DFT results

Compound  Symmetry  Case  Method  Remark  Result  experiment
CdZn3Be2Se2Te4  C2  -  r2SCAN  -  static dielectric constant 10.3  -
Au3CuAg2  C2/m  +3% uniaxial strain along [010], other dimensions held  r2SCAN  -  lowest Γ-point phonon frequency excluding acoustic modes (imaginary reported as negative) 54.55 cm⁻¹  -
Pb4GeTe5  Immm  on the lattice of Pb4SnTe5  r2SCAN+rVV10  -  theoretical direct band gap 0.776 eV  -
Pd2Al  I4/mmm  lattice parameters set to AlAu2 values  r2SCAN  -  theoretical bandgap 0.00 eV  -
AgWHf2  P4/mmm  -  PBEsol  -  direction-averaged resistivity scaling figure of merit (ρ0λ) 10.10 10⁻¹⁶ Ω m²; bulk resistivity × MFP, basal plane 9.798 10⁻¹⁶ Ω m²; ρ0λ along c 10.77 10⁻¹⁶ Ω m²; ν (Hill average) 0.336; polycrystalline longitudinal sound velocity 3.868 km s⁻¹; polycrystalline transverse sound velocity 1.921 km s⁻¹  -
Sn2ScLiO6  R3  -  r2SCAN  -  enthalpy of formation -2.38 eV atom⁻¹  -
antifluorite dimagnesium silicide  -  (111) plane strained biaxially by +1%  PBEsol+D3(BJ)  -  volume 21.0 Å³/atom  unstrained Mg2Si (Fm-3m): volume 21.22 Å³/atom (diffraction)
GaRhFeZr  F-43m  -  MACE-MPA-0 (machine-learned potential)  -  lowest Γ-point phonon frequency excluding acoustic modes (imaginary reported as negative) 156.4 cm⁻¹  -
MgBaRb2Sb2  P-4m2  -  r2SCAN  -  electron band mass 0.17 m0  -
AlClBr2  P1  -  MACE-MPA-0+D3(BJ) (machine-learned potential)  -  volume 25.8 Å³/atom  -
Sn8SSe3Te4  R-3m  -  r2SCAN  -  theoretical density 6.162 g/cc; ⟨dNN⟩ 3.027 angstrom; cell length a 8.728 angstrom; cell parameter along the c axis 21.19 angstrom; mean distance d_avg of the 6 nearest atoms from the Sn site 3.079 angstrom  -
SrBaFr2F6  Fm-3m  (111) plane strained biaxially by +2%  PBEsol  -  volume 23.8 Å³/atom  -
Cd2Zn3S2Te3  R3m  -  r2SCAN  -  volume 27.3 Å³/atom  -
Ag2CuPd3  P-3m1  -  HISS  -  D(E) averaged from about 0.4 eV below to about 0.4 eV above EF 0.204 states/eV per atom; highest zone-center phonon frequency of the computed cell 198.9 cm⁻¹; energy of mixing ΔE_mix (reference states: PdCu and PdAg, both in space group Pm-3m) 35.38 meV/atom  -
Mg3Rh2Cu  Cmmm  -  LDA  doubtful: it includes the strain energy of another functional's geometry  enthalpy of formation -0.37 eV atom⁻¹  -
Al2CuLiS4  I-4  -  LDA  -  static dielectric constant 7.7  -
CdHgZn3S5  Imm2  on the lattice of CdHgZn3Se5  r2SCAN  -  ⟨dNN⟩ 2.502 angstrom; mean distance d_avg of the 4 nearest atoms from the S site 2.541 angstrom  -
Pt3GeSi2  C222  -  AM05  doubtful  volume 15.8 Å³/atom  -
NiPt2Zr  P4/mmm  -  PBEsol  -  elastic stiffness coefficient c13 174.5 GPa; elastic stiffness coefficient c33 342.4 GPa; elastic stiffness coefficient c44 122.8 GPa; ν (Hill average) 0.298; polycrystalline longitudinal sound velocity 4.989 km s⁻¹; polycrystalline transverse sound velocity 2.677 km s⁻¹  -
Mn2B2Si  Cmmm  -  r2SCAN  without LO-TO splitting  highest optical phonon frequency at Γ 967 cm⁻¹  -
Ag3Sn  P63/mmc  -  SCAN+rVV10  -  D(E) averaged from about 0.2 eV below to about 0.2 eV above EF 0.263 states/eV per atom  -
IrRbLiKH6  F-43m  -  r2SCAN+SOC  -  electron band mass 0.51 m0  -
Pb2SrRb2Se4  C2/m  -  SevenNet-l3i5 (machine-learned potential)  -  lowest Γ-point phonon frequency excluding acoustic modes (imaginary reported as negative) 22.61 cm⁻¹  -
Ca3BPO3  P6_3/mmc  -  PBEsol  -  volume 16.1 Å³/atom  -